## low-temperature orthorhombic La2NiO4
HSE06, on the structure from r2SCAN+U results
optical dielectric constant: 4.61

## palladium germanide (Pd5Ge) (C2/m, monoclinic)
r2SCAN+rVV10 results
principal plasma energy ratio ħω_p,mid/ħω_p,max: 0.92
planar-surface αs: 33 %
visible light transmission (VLT) at 10 nm film thickness: 24 %
−Re(ε)/Im(ε) at a wavelength of 633 nm: 0.53
reflectance R at λ = 633 nm: 66 %
reflectance difference between polarizations at 633 nm: 6 points

## Li2Tl2GeTe4 (Fmm2, orthorhombic)
AMSET without the carriers' screening of phonons (r2SCAN's bands fitted to HSE06's, with spin-orbit coupling) results
electron mobility at 600 K (AMSET): 11 cm2/V·s
n-type PF_max at 600 K calculated with AMSET: 6.1 μW/(cm K²)
Seebeck coefficient calculated with AMSET at 600 K and an electron concentration of 10¹⁹ cm⁻³: -367 μV/K
maximum n-type thermoelectric figure of merit at 600 K for an assumed κL: 0.28
second-best-axis μn at 600 K computed with AMSET: 9 cm2/V·s
inverse electron lifetime due to polar phonons in the impurity-free crystal at 600 K: 274.7 per ps

## calcium beryllium germanide (Ca3Be2Ge4) (C2/m, monoclinic)
r²SCAN results
V/N: 20.2 Å3/atom

## NdMo6Se8 (R-3)
r2SCAN+rVV10 results
V/N: 20.6 Å3/atom

## bismuth scandium telluride (BiSc3Te2) (Cmcm, orthorhombic)
r2SCAN+rVV10 results
modulus of rigidity: 40 GPa
E: 100 GPa

## Ti2V3C5 (C2/m)
r²SCAN results
modulus of rigidity: 214 GPa
E: 518 GPa

## Zr6Co23 (Fm-3m)
r2SCAN+DMFT at 600 K with a fixed double counting, paramagnetic, from the conductivity under 0.5 eV results
plasma energy from the DMFT conductivity integrated up to 0.5 eV: 4.93 eV

## HfGeTe3 (Pnma, orthorhombic)
r2SCAN with spin-orbit coupling results
signed inversion gap at the r2SCAN level (positive if normal, negative if inverted): 0.62 eV

## lithium magnesium aluminum hydride (LiMgAlH6) (P321, trigonal)
r²SCAN results
net spin moment: 0.00 μB/atom

## niobium selenide (Nb5Se2) (I4/mmm, tetragonal)
r2SCAN+rVV10 results
bulk elastic modulus: 86 GPa

## samarium oxysulfide (P-3m1, trigonal)
r²SCAN results
E_form: -3.45 eV atom⁻¹
observed: formation enthalpy -1747 kJ/mol, or -3.621 eV/atom (powder, average of compiled experimental values)

## stannite Cu2CdSiTe4 (I-42m, tetragonal)
r2SCAN+rVV10 results
net spin moment: 0.00 μB/atom

## Y12Ni6Cd (Im-3), (111) surface
r²SCAN results
electron work function: 3.33 eV

## gold germanide (AuGe) (P63/mmc, hexagonal)
r²SCAN results
net spin moment: 0.00 μB/atom

## BiScTeO6 (P-31c, trigonal)
strained cells' levels (r2SCAN, without spin-orbit coupling) results
deformation potential constant E1 for electrons: 4.0 eV